tribarium silicate in I4/mcm, No. 140
functional: GGA-PBEsol
lattice parameter a: 7.220 Å
c lattice constant: 11.22 Å
experiment: a = 7.302, c = 11.218 Å (diffraction)

Co1 Ni3 Si4 in R3, No. 146
functional: GGA-PBE
lattice parameter a: 6.356 Å
c lattice constant: 7.740 Å